crystal  symmetry  system  method  remark  result  experimental value
anatase TiO2  I41/amd  biaxially strained by +2% in the (001) plane, cell otherwise fixed  DFT (LDA)  without LO-TO splitting  ω_max(Γ) 583 cm⁻¹  unstrained TiO2 (anatase, I41/amd): highest zone-centre phonon = 639 cm⁻¹ (powder, Raman)
LiNbO3-type LiTaO3  -  biaxially strained by +2.4% in the (11-20) plane, cell otherwise fixed  DFT-PBEsol  -  orientationally averaged effective hole mass (harmonic average) 2.030 m0; ΔE vs. the undeformed cell 11.13 meV atom⁻¹; average in-plane stress (tensile positive) 7.106 GPa  -
Mg3Cd5Te8  Amm2  Amm2 order with 54% unlike pairs  PET-MAD-S 1.6+D3(BJ) (machine-learned potential)  -  K0 39 GPa  -
CsCl-type GaRu  -  -  PW91  -  atomic volume 13.9 Å³/atom  volume = 13.64 Å³/atom (diffraction)
C3Si  P-4m2  -  DFT-PBEsol  -  formation enthalpy 0.41 eV per atom  -
YCrO3  Pnma  -  AM05  not the ground state  largest atomic spin magnetic moment 2.668 μ_B  ordered moment = 3 μB (orthorhombic perovskite, for Cr, neutron diffraction)
AlBiFe2O6  R3  -  MACE-MPA-0 (machine-learned potential)  -  K0 155 GPa  -
Cs  Im-3m  -  r2SCAN+D3(BJ)+SOC  -  density of electronic states g(E) within roughly 0.2 eV on either side of the Fermi level 1.174 states/eV per atom; mean Fermi velocity ⟨vF⟩ 6.100 10⁵ m/s  -
SrBiO2Cl  Cmcm  -  PET-OMat-S+D3(BJ) (machine-learned potential)  -  G_VRH 20.62 GPa; isotropic Young's modulus in the Voigt–Reuss–Hill (VRH) scheme 53.37 GPa; Poisson's ratio from the Hill-averaged bulk and shear moduli 0.294; longitudinal acoustic velocity (polycrystalline average) 3.421 km s⁻¹; aggregate shear-wave velocity VS 1.848 km s⁻¹; θD^el 226.1 K  -
WN2  Fd-3m  +3% uniaxial strain along [001]  DFT-PBE  -  atomic volume 26.4 Å³/atom  unstrained WN2 (R-3m): volume = 13.18 Å³/atom (diffraction)
GaAl5P6  Cm  +2% biaxial strain in the (100) plane  DFT-PBEsol  -  unit-cell parameter a 16.53 angstrom; b-axis length 3.943 angstrom; length of lattice vector c 7.886 angstrom; mass density 2.598 g/cc; mean NN distance 2.381 angstrom; shortest Al–neighbor distance in the first coordination shell 2.381 angstrom  -
Rb3NaV2O7  C2221  -  PBE+U  -  atomic volume 19.7 Å³/atom  -
ordered ZrBr2.5Cl1.5  P1  biaxial ε∥ = -1.2%, (010) plane  PBE0@PBE  -  calculated lowest direct bandgap 4.951 eV  -
NaLaFeTaO6  F-43m  under 6 GPa  PBEsol+U  -  calculated band gap 0.87 eV  -
CdAlInTe4  I-4  -  GLLB-SC  -  me* 0.45 m0  -
RhCoAl2  C2/m  -  PET-OMat-S (machine-learned potential)  not the ground state  atomic volume 13.4 Å³/atom  -
MgCo2O3  P3m1  -  DFT-PBE  not the ground state; doubtful  K0 121 GPa  -
AlB2-type MoB2  -  -  LAK  -  atomic volume 8.9 Å³/atom  volume = 8.36 Å³/atom (diffraction)
ordered Sc0.25In0.75N  P-43m  -  DFT-PBEsol  -  atomic volume 15.2 Å³/atom  -
Co4VZrSi4  C2/m  -  PET-OMat-S (machine-learned potential)  -  G_VRH 82.01 GPa; isotropic Young's modulus in the Voigt–Reuss–Hill (VRH) scheme 213.4 GPa; Poisson's ratio from the Hill-averaged bulk and shear moduli 0.301; longitudinal acoustic velocity (polycrystalline average) 6.791 km s⁻¹; aggregate shear-wave velocity VS 3.623 km s⁻¹; θD^el 512.1 K  -
HfGe2SiO8  P3  biaxial ε∥ = +2.4%, (0001) plane  DFT-PBEsol  -  atomic volume 19.3 Å³/atom  -
CrPS3  C2/m  -  DFT-r2SCAN  -  net magnetic moment μ 0.58 Bohr magnetons per atom  -
Pb4Sn2Bi2O13  Imm2  -  optB88-vdW  -  orientationally averaged effective hole mass (harmonic average) 1.768 m0  -
rock-salt LaAs  -  -  DFT-PBEsol  without LO-TO splitting  ω_max(Γ) 130 cm⁻¹  -
Ti3Bi  P63/mmc  -  DFT-PBEsol  -  atomic volume 18.0 Å³/atom  -
ordered Cu3Ta0.5Nb0.5Te4  P-42m  biaxial ε∥ = -0.8%, (110) plane  DFT-PBEsol  -  ΔE vs. the undeformed cell 0.822 meV atom⁻¹; average in-plane stress (tensile positive) -0.618 GPa  -
Mn5S4Se  Cm  -  MACE-MPA-0 (machine-learned potential)  -  lowest optical phonon frequency at Γ (imaginary shown as negative) 49.35 cm⁻¹  -
Na2HgSiO4  C2221  -  HSE06@PBE  -  calculated band gap 3.13 eV  -
CuFeV2O7  C2  biaxial ε∥ = +0.8%, (010) plane  DFT-PBEsol  -  atomic volume 11.8 Å³/atom  -
ordered SnS0.6Se1.4  Cm  biaxial ε∥ = +2.4%, (010) plane  PBE+D3(BJ)  -  atomic volume 25.7 Å³/atom  -
ordered AgTa0.5Nb0.5O3  R-3  -  PW91  -  calculated band gap 1.41 eV  -
ordered Ta0.4Nb0.6N  C2/m  under 12 GPa  optB88-vdW  -  density of electronic states g(E) within roughly 0.2 eV on either side of the Fermi level 0.356 states/eV per atom  -